Simulation summary

- calcite-type aluminum orthoborate, neutral vacant O site (Va_O), oxygen-rich environment: r2SCAN meta-GGA ΔE_f 7.19 eV
- Zn2CdMg2Te5 [I-4m2]: r2SCAN+rVV10 Wulff shape elongation 1, equilibrium crystal shape (ECS) flatness 1.041, proportion of the equilibrium particle surface occupied by the dominant facet type 62 %, average surface energy γ_avg of the Wulff particle 0.43 J/m^2, 5 nm particle formation energy -0.603 eV/atom, equilibrium morphology sphericity 0.92
- Ga2BeTe4 [I-4]: r2SCAN+rVV10 E_f -0.41 eV/atom
- Ga2Ni2La3 [Pbcm]: r2SCAN meta-GGA mean energy for a set of vacant lattice sites 1.05 eV
- (0001) Sn2Rh2Ti surface [P-3m1]: r2SCAN meta-GGA surface energy γ 0.73 J/m^2
- (0001) Ti3HgN2 surface [P63/mmc]: r2SCAN meta-GGA (remark: on (0001), next to Ti) dissociation barrier of adsorbed H2O (r2SCAN) 0.53 eV, TS energy for H2O bond scission calculated with the r2SCAN meta-GGA -0.198 eV, energy of dissociatively adsorbed H2O with adjacent fragments, using the r²SCAN functional -3.26 eV
- RuGe2 [C2/m]: DFT (PBEsol) average volume per atom 15.3 Å³/atom
- Ta3O2 [Aem2]: HSE06 hybrid DFT theoretical density 13.46 g/cm³, formation energy ΔE_cp relative to the most competing phases 68 meV atom⁻¹
- B-type gadolinium oxide: r2SCAN+rVV10 average volume per atom 14.3 Å³/atom [experimental value: Gd2O3 (Ia-3): volume = 15.80 Å³/atom (293 K, diffraction)]
- In2CuAgS4 [I-4]: r2SCAN meta-GGA modulus of rigidity 20 GPa, Young's modulus E 55 GPa
- RuRh [Pmma], (102) surface: r2SCAN meta-GGA surface energy γ 2.72 J/m^2
- ZnSrOSe [P63mc]: r2SCAN meta-GGA computed bandgap 2.64 eV
- Sc16Ge7BSe32 [P-43m]: HSEsol average volume per atom 24.3 Å³/atom
- CrCaP2O7 [P-1]: r2SCAN+U modulus of rigidity 37 GPa, Young's modulus E 93 GPa
- CeFeCo [Imma]: r2SCAN meta-GGA current spin polarization (I_maj − I_min)/(I_maj + I_min) 29 %, ω_p,min over all directions 2.80 eV, max. eigenvalue of the ω_p tensor 3.01 eV, ρλ figure of merit 15.7 10⁻¹⁶ Ω m², ρ × λ (best axis) 13.2 10⁻¹⁶ Ω m², resistivity × electron MFP, worst axis 17.9 10⁻¹⁶ Ω m²
- TaCo2B2 [C2/m]: r2SCAN meta-GGA average surface energy γ_avg of the Wulff particle 2.451 J/m^2, proportion of the equilibrium particle surface occupied by the dominant facet type 24 %, equilibrium crystal shape (ECS) flatness 1.08, Wulff shape elongation 1.12, equilibrium morphology sphericity 0.93, 5 nm particle formation energy -0.101 eV/atom
- Cd8Mg3SrTe12 [P1]: HSEsol computed bandgap 1.99 eV
- Ti3B3N [Cmcm]: r2SCAN meta-GGA E_f -1.29 eV/atom
- La4Ga2O [I4/mmm]: r2SCAN meta-GGA K_0 59 GPa
- W2Be [I4/mcm]: r2SCAN meta-GGA average volume per atom 13.0 Å³/atom
- YGe64 [P-43m], interstitial Ar: r2SCAN meta-GGA (remark: with the framework broken) Ar binding energy (one added atom) -3.46 eV
- YGe3 [Pmma]: r2SCAN meta-GGA theoretical density 6.13 g/cm³, formation energy ΔE_cp relative to the most competing phases 244 meV atom⁻¹, energy of cohesion 4.21 eV/atom, D(E_F) 0.32 per eV per atom
- In7Mg8BiSe16S4 [P3m1]: HSE06+D3 E_f -0.97 eV/atom
- InSiS3 [R-3]: HSE06 with spin-orbit coupling computed bandgap 2.21 eV
- ZnCd4Te5 [R3m]: r2SCAN+rVV10 K_0 44 GPa
- (100) zircon scandium vanadate surface: band alignment in G0W0 (on r2SCAN's bands) G₀W₀ ionization energy (IE) of the lowest-energy facet 9.15 eV, EA (G0W0, most stable surface) 4.46 eV
- HgCu2SiS4 [Pmn21]: an optimally tuned hybrid (PBE-based) short-range HFX fraction α_SR (tuned) 26.8 %, Wannier spread Ω of the orbital used for tuning 0.63 Å²
- spinel zinc indate: r2SCAN meta-GGA E_f -1.76 eV/atom
- Sc4TiN5 [I4/m]: r2SCAN meta-GGA E_f -2.13 eV/atom
- (2-1-12) Hf6CN2 surface [P-31m]: DFT (PBEsol) work function 3.28 eV
- ZnCuAgGeTe4 [I-4]: r2SCAN+rVV10 E_f -0.20 eV/atom
- Cd2Hg2MgTe5 [I-4m2], Li interstitial (Li_i): a hydrogen-like model (on r2SCAN+rVV10's band mass) (remark: a hydrogen-like estimate) donor transition level below the conduction band minimum 0.01 eV, min(E_T − E_V, E_C − E_T) for the deepest defect level 0.01 eV